When Ni3Fe (Cu3Au type, Pm-3m) is measured, the saturation moment per atom is 1.2 μB (ordered, approximate). When Ni3Fe intermetallic (No. 59) is calculated with DFT (PBEsol), the magnetization M is 1.1 Bohr magnetons per atom.
As measured, SiC (phase not stated) has an electron mass of 0.6 m_e. We ran DFT (PBE) on 2H-SiC (P63mc) and found that its effective mass of electrons is 0.36 m0.
We ran PBE+D3 on Sn3SSe5 (No. 146) and found that its effective mass of electrons is 0.28 m0.
In the lab, unstrained PtCu (rhombohedral mineral, R-3m) shows a density of 15.63 g/cm³ (calculated from X-ray cell). We ran r2SCAN meta-GGA on PtCu (P3m1) (+1.5% biaxial strain in the (0001) plane) and found that its cell parameter a is 2.747 Å, its cell parameter along the c axis is 12.75 Å, its crystallographic density D_x is 15.47 g/cm3, its average nearest-neighbor distance ⟨d_NN⟩ is 2.583 Å, its shortest Pt–neighbor distance in the first coordination shell is 2.622 Å and its longest Pt–X distance (X = first-shell neighbor) is 2.887 Å.
We ran DFT (PBE) on Pd5InSn intermetallic (No. 160) and found that its volume per atom is 18 A^3/atom.
When HfCl4 (hafnium tetrachloride) (No. 13) (under uniaxial strain of -1% in the [001] direction) is calculated with PBE+D3(BJ), the E_strain is 0.370 meV per atom and the applied uniaxial stress (σ > 0 for tension) is -0.349 GPa.
When HfWO5 (hafnium tungsten oxide) (No. 107) is calculated with r2SCAN meta-GGA, the volume per atom is 19 A^3/atom.
We ran MACE-MPA-0 (machine-learned potential) on Co2NiCu2 intermetallic (No. 44) (-0.5% biaxial strain parallel to (010)) and found that its E_strain is 0.426 meV per atom and its direction-averaged in-plane stress σ_ip (positive for tension) is -1.226 GPa.
When HgZn3Te4 (mercury zinc telluride) (No. 38) (under uniaxial strain of -1% in the [010] direction) is calculated with DFT-LDA, the computed VBM–CBM gap is 0.7 eV.
We ran DFT (PBE) on Na2HCl (No. 166) (biaxially strained by +1% in the (10-10) plane, cell otherwise fixed) (remark: without LO-TO splitting) and found that its highest phonon wavenumber at q = 0 (without LO–TO splitting) is 637 cm^-1.
When HgMn3Te4 (mercury manganese telluride) (No. 164) is calculated with DFT (PBE), the crystallographic density D_x is 6.910 g/cm3, the average nearest-neighbor distance ⟨d_NN⟩ is 2.871 Å, the cell parameter a is 4.092 Å, the cell parameter along the c axis is 14.51 Å and the mean Hg-site bond distance (CN = 8) is 3.818 Å.
When CdMgO2 (cadmium magnesium oxide) (No. 156) is calculated with rSCAN, the computed minimum vertical band gap is 1.198 eV.
Measurements on SiO2 (P3121) find a volume of 12.58 Å³/atom (diffraction). When fluorite-type silica is calculated with DFT (PBE), the volume per atom is 8 A^3/atom.
As measured, InN (F-43m) has a highest zone-centre phonon of 457 cm⁻¹ (film, Raman scattering). When w-indium nitride (+2.4% [0001]/[1-100] shear strain) is calculated with DFT (PBEsol) (remark: without LO-TO splitting), the highest phonon wavenumber at q = 0 (without LO–TO splitting) is 560 cm^-1.
When K6NbVSe8 (potassium niobium vanadium selenide) (No. 146) is calculated with PET-MAD-S 1.6 (machine-learned potential), the elastic constant C44 is 8.83 GPa, the Poisson's ratio (Hill) is 0.367, the isotropic aggregate V_P is 2.727 km/s, the polycrystalline shear wave velocity is 1.248 km/s and the Θ_D (elastic) is 132.0 K.
When CoCu2Al (P4mm) is calculated with PET-OMat-S (machine-learned potential), the G_Hill is 45.22 GPa, the polycrystalline Young's modulus (Hill) is 123.3 GPa, the elastic constant C11 is 164.2 GPa, the elastic constant C12 is 155.1 GPa, the elastic constant C13 is 131.0 GPa and the elastic constant C33 is 191.9 GPa.
We ran optB88-vdW on CrTiNbN3 (chromium titanium niobium nitride) (No. 156) (-1% biaxial strain parallel to (0001)) and found that its magnetization M is 0.4 Bohr magnetons per atom.
We ran PET-OMAD-S (machine-learned potential) on osbornite (titanium nitride) (biaxially strained by +2.25% in the (001) plane, cell otherwise fixed) and found that its lowest zone-center optical phonon frequency (negative if imaginary) is 470.3 cm^-1.
When Tl2SnCl6 (thallium hexachlorostannate) (No. 225) (+1.6% biaxial strain parallel to (110)) is calculated with HSE06@PBE, the computed minimum vertical band gap is 3.751 eV.
When Zr4VC5 (zirconium vanadium carbide) (No. 166) (+0.75% biaxial strain parallel to (0001)) is calculated with DFT (PBEsol), the volume per atom is 12 A^3/atom.
We ran HSE06@PBE on WMoO6 (tungsten molybdenum oxide) (No. 99) (biaxially strained by -2.4% in the (001) plane, cell otherwise fixed) and found that its computed VBM–CBM gap is 1.8 eV.
When a 2D form of FeCoO4 (iron cobalt oxide) (biaxial strain ε_∥ = +2%) is calculated with PBE+U, the computed VBM–CBM gap is 0.0 eV.
When In8TeSSe6 (No. 8) (-0.8% biaxial strain parallel to (100)) is calculated with r2SCAN+D3(BJ), the volume per atom is 30 A^3/atom.
Experiment gives unstrained Sb2O3 (Pccn) a volume of 16.56 Å³/atom (diffraction). We ran MACE-MPA-0 (machine-learned potential) on beta-antimony trioxide (+0.5% biaxial strain parallel to (010)) and found that its volume per atom is 19 A^3/atom.